Computed values

FePtNi2 [Pmmm] by DFT (PBEsol) -> unit-cell parameter a 2.601 angstrom, cell parameter along the b axis 3.517 angstrom, c-axis lattice parameter 5.222 angstrom, calculated density 12.80 g/cm3, ⟨d_NN⟩ 2.497 angstrom
trigonal Mn₁₂Y₂As₇ [P3̄, no. 147] by DFT (PBE) -> max. atomic spin moment m_s 2.790 μB
TaV3O8 [Amm2], +0.5% uniaxial strain along [010] by MACE-MPA-0 (machine-learned potential) -> E(ε) − E(0) 0.124 meV atom⁻¹, σ_uniaxial (tensile > 0) 0.606 GPa
tetragonal NbScO₄ [P4̄m2, no. 115], 5 GPa by LAK -> mean atomic volume 10.7 Å³/atom
tetragonal PbCdNa₂O₄ [I4̄m2, no. 119], 3 GPa by GLLB-SC -> theoretical direct band gap 2.530 eV
ZnO, sheared by +1.8% between the [0001] and [112̄0] axes by GW (G₀W₀@PBE) -> theoretical direct band gap 1.611 eV [measured: unstrained ZnO (wurtzite, P63mc): band gap 3.2 eV]
AlN by rev-vdW-DF2 -> bulk modulus B 198 GPa [measured: bulk modulus 210 GPa (wurtzite, derived from measured elastic constants)]
hexagonal PdLuGe [P6₃mc, no. 186] by PET-MAD-S 1.6 (machine-learned potential) (remark: without LO-TO splitting) -> ω_max(Γ) 201 1/cm
orthorhombic PAsO₄ [Pnma, no. 62] by HSE06@PBE -> theoretical electronic band gap 6.49 eV
Al6PAs2Sb3 [P3m1], +2.25% biaxial strain in the (0001) plane by PET-OMat-S (machine-learned potential) -> E(ε) − E(0) 9.768 meV atom⁻¹, mean in-plane stress σ_∥ (positive = tensile) 2.567 GPa
monoclinic AlSc₃B₂N₆ [Cm, no. 8], 5 GPa by PET-OMAD-S (machine-learned potential) -> mean atomic volume 11.3 Å³/atom
hexagonal Sn₆SiO₈ [P6₃mc, no. 186] by r2SCAN0 -> theoretical direct band gap 3.610 eV
tetragonal TiZrO₄ [P4̄m2, no. 115] by GW (G₀W₀@PBE) -> theoretical direct band gap 3.939 eV [measured: TiZrO4 (alloy, Pbcn): band gap 3.65 eV (diffuse reflectance at room temperature)]
NiPS₃, two-dimensional crystal, biaxially strained in plane by +1.5% by DFT-LDA (remark: doubtful) -> lowest zone-center optical phonon frequency (negative if imaginary) 122.3 1/cm
monoclinic In₂Cu₂Se₃S [C2, no. 5], uniaxial [010] strain of +0.8% by WC -> E(ε) − E(0) 0.155 meV atom⁻¹, σ_uniaxial (tensile > 0) 0.261 GPa
orthorhombic AlGaSb₂ [Pmc2₁, no. 26] by HSE06@PBE -> theoretical electronic band gap 0.95 eV
GaSbSe2Te [R3m] by PBEsol+D3 -> lowest zone-center optical phonon frequency (negative if imaginary) 62.75 1/cm
cubic Al₂CoO₄ [Fd3̄m, no. 227], uniaxial [110] strain of -1.2% by DFT-LDA -> max. atomic spin moment m_s 2.434 μB, E(ε) − E(0) 1.162 meV atom⁻¹, σ_uniaxial (tensile > 0) -3.117 GPa [measured: unstrained Al2CoO4 (spinel, Fd-3m): ordered moment 1.9 μB (for Co, 3 K, neutron powder diffraction)]
hexagonal FeLiO₂ [P6₃mc, no. 186], +0.75% equibiaxial strain in (0001) by MACE-MPA-0 (machine-learned potential) (remark: not the ground state) -> mean atomic volume 10.0 Å³/atom
monoclinic SnGe₂SiS₅ [Cm, no. 8] by DFT (PBE) (remark: doubtful) -> hole effective mass (harmonic mean over directions) 0.661 m0
B1 InN, keeping the HfN lattice by DFT (PBEsol) -> ⟨d_NN⟩ 2.253 angstrom, avg. NN distance at the In site (6 neighbors) 2.253 angstrom
trigonal NiCoPBr [P3m1, no. 156] by DFT (PBE) (remark: doubtful) -> D(E) averaged from about 0.2 eV below to about 0.2 eV above E_F 0.503 states/eV per atom, spin polarisation of the electronic states near the Fermi level -19.17 %
tetragonal CdBaAsF [P4/nmm, no. 129], uniaxial [001] strain of +3%, laterally clamped by PBE0@PBE -> theoretical electronic band gap 2.45 eV
ThCr2Si2-type Pd₂LaAs₂, +3% equibiaxial strain in (001) by r2SCAN meta-GGA -> D(E) averaged from about 0.2 eV below to about 0.2 eV above E_F 0.312 states/eV per atom, E(ε) − E(0) 12.55 meV atom⁻¹, mean in-plane stress σ_∥ (positive = tensile) 3.301 GPa